Simulation summary

Experiment gives CdS (P63mc) a band gap of 2.42 eV. We ran GW (G0W0@PBE) on CdS (space group P3m1, no. 156) and found that its theoretical Eg (direct) is 1.884 eV.
We ran DFT-r2SCAN on HfZr2Zn3 (space group I4/mmm, no. 139) (I4/mmm order with 67% unlike pairs) and found that its density is 8.524 g/cm^3, its average nearest-neighbor distance is 2.850 Å, its a is 4.675 Å and its unit-cell parameter c is 19.86 Å.
When Dy2Pd3ZnSi4 (space group P-4m2) is calculated with HISS, the atomic volume is 17 Å3/atom.
We ran DFT-r2SCAN on Rh3MnAs4 (space group Pm, no. 6) and found that its atomic volume is 16 Å3/atom.